{"formula": "FH3Na4", "sg": "P4/mmm, no. 123", "xc": "PBEsol0", "calculated energy band gap [eV]": 5.69}
{"formula": "zinc-blende GaAs", "sg": "F-43m", "case": "+3% biaxial strain in the (001) plane, other dimensions held", "xc": "DFT-PBEsol", "average nearest-neighbor distance ⟨d_NN⟩ [angstrom]": 2.500, "d_min(As–first shell) [angstrom]": 2.500, "distance from As to its farthest first-shell neighbor [angstrom]": 2.500}
{"formula": "MgO2Pb", "sg": "P4mm, no. 99", "xc": "HSE06@PBE", "calculated direct gap E_g,dir [eV]": 2.665}
{"formula": "IrPd3", "sg": "P-6m2", "case": "at 2 GPa", "xc": "LAK", "total DOS at the Fermi energy [states/eV per atom]": 1.651}
{"formula": "GeO4Si", "sg": "P6_3, no. 173", "case": "+3% [0001] uniaxial strain", "xc": "DFT-PBEsol", "volume [Å^3/atom]": 16.7}
{"formula": "Ca2TiSnO6", "sg": "P4/mmm", "xc": "DFT (r2SCAN)", "remark": "doubtful", "average electron effective mass [m_e]": 0.69}
{"formula": "FeMnO6Ti2", "sg": "R3, no. 146", "case": "pressurized to 3 GPa", "xc": "DFT (r2SCAN)", "net magnetic moment μ [Bohr magnetons per atom]": 0.10}
{"formula": "HfSe2SnTe2", "sg": "C2, no. 5", "case": "+1.5% [100] uniaxial strain, lateral dimensions fixed", "xc": "GLLB-SC", "average electron effective mass [m_e]": 0.52}
{"formula": "tungsten digermanide", "sg": "I4/mmm, no. 139", "case": "pressurized to 1.5 GPa", "xc": "PW91", "density of states within about 0.2 eV of the Fermi energy [states/eV per atom]": 0.274, "⟨v_F⟩ [10⁵ m/s]": 4.630}
{"formula": "AlMn3", "sg": "I4/mmm, no. 139", "case": "(001) in-plane biaxial strain of -2%", "xc": "DFT-PBE", "density of states within about 0.2 eV of the Fermi energy [states/eV per atom]": 0.965, "⟨v_F⟩ [10⁵ m/s]": 2.622, "spin polarization near E_F [%]": -45.47, "largest on-site spin moment [Bohr magnetons]": 2.385}
{"formula": "Ag2AuCuIn", "sg": "R3m, no. 160", "xc": "DFT-PBEsol", "formation energy per atom [eV atom⁻¹]": 0.08}
{"formula": "CdHgSSe", "sg": "P3m1, no. 156", "xc": "Stillinger-Weber (force field)", "C44 [GPa]": 25.37, "ν_VRH": 0.292, "speed of sound (longitudinal, polycrystalline) [km s⁻¹]": 3.790, "transverse elastic wave velocity in the polycrystal [km s⁻¹]": 2.053, "Debye temperature Θ_D from the average sound velocity [K]": 229.0}
{"formula": "Ag3In", "sg": "P-3m1, no. 164", "case": "(0001) in-plane biaxial strain of -1.2%", "xc": "DFT (r2SCAN)", "unit-cell parameter a [angstrom]": 2.991, "lattice constant c [angstrom]": 9.608, "density [g/cm3]": 9.778, "average nearest-neighbor distance ⟨d_NN⟩ [angstrom]": 2.912, "d_min(In–first shell) [angstrom]": 2.991, "distance from In to its farthest first-shell neighbor [angstrom]": 3.032}
{"formula": "O5Sr2W", "sg": "Pnma, no. 62", "measured": "O5Sr2W (Pna21): band gap 4.0 eV (powder, UV-vis diffuse reflectance)", "xc": "PBE0@PBE", "calculated direct gap E_g,dir [eV]": 5.258}
{"formula": "GeN4Si2", "sg": "Pm, no. 6", "case": "pressurized to 4.5 GPa", "xc": "DFT (LDA)", "average electron effective mass [m_e]": 0.54}
{"formula": "rutile stannic oxide", "sg": "P4_2/mnm, no. 136", "case": "(110) in-plane biaxial strain of -0.75%", "measured": "SnO2 (P42/mnm): band gap 3.7 eV (n-type)", "xc": "hybrid DFT (HSE06)", "calculated energy band gap [eV]": 2.59}